Simulation summary

ordered CuBSe₀.₅S₁.₅ [C2]
functional: r²SCAN+rVV10
atomic volume: 14.6 A^3/atom

PdPt₂As [Cmcm]
functional: r²SCAN
atomic volume: 16.5 A^3/atom

LaPt₃Al₂ [P6/mmm]
functional: r²SCAN
atomic volume: 18.1 A^3/atom

MnP-type platinum monosilicide
functional: r²SCAN
atomic volume: 15.1 A^3/atom
experimental value: volume 14.79 Å³/atom (diffraction)

CuMg₃₁Ti₇TaN₃₂ [P1]
functional: r²SCANh
atomic volume: 11.8 A^3/atom

FeNi₂Si₃ [P-3m1]
functional: r²SCAN
atomic volume: 10.8 A^3/atom

AgInSi₂O₆ [C2/c]
functional: r²SCAN
atomic volume: 11.9 A^3/atom

CoPt4Ga2 [Ibam]
functional: r²SCAN
atomic volume: 14.8 A^3/atom

CsKPtTe₂S [P2₁/m]
functional: r²SCAN+rVV10
atomic volume: 33.2 A^3/atom

MgZn₂Cl₆ [I2₁2₁2₁]
functional: r²SCAN+rVV10
atomic volume: 24.9 A^3/atom

LiNb8O16 [P-1]
functional: r²SCANh
atomic volume: 11.4 A^3/atom

CsTh₂Te₂S [P-3m1]
functional: r²SCAN
atomic volume: 34.0 A^3/atom